Simulation summary

crystal  space group  system  functional  volume [Å³/atom]  measured
AgMnF3  Pmn21  -  r2SCAN+U  14  -
KBe2AlF8  C2/m  -  r2SCAN meta-GGA  13  -
CsLuZn3Se5  R3m  -  r2SCAN meta-GGA  26  -
CsSiO2(OH)  Cc  -  r2SCAN+rVV10  15  -
La2Pt  Pnma  -  r2SCAN meta-GGA  29  -
Er2AlSi2  Immm  -  r2SCAN meta-GGA  20  volume = 19.56 Å³/atom (diffraction)
Ca2FeIrO6  P21/c  -  r2SCAN meta-GGA  11  -
InSb-IV  Cmcm  -  r2SCAN+rVV10  28  InSb (F-43m): volume = 33.98 Å³/atom (diffraction)
TiFeAs  Pnma  spin-restricted  r2SCAN meta-GGA  13  -
ZrNiB4  Cmmm  -  r2SCAN meta-GGA  9  -
H3B7O9  R3  -  DFT (PBE)  28  -
Ti3FeOs4  Im-3m  -  r2SCAN meta-GGA  14  -
LiGdW2O8  I-4  -  r2SCAN meta-GGA  12  -
ThFeNi2Pt2  Pmma  -  r2SCAN meta-GGA  16  -
Al3CrO6  R3  -  DFT (PBE)  9  -
YZnSi  I41md  -  r2SCAN meta-GGA  20  -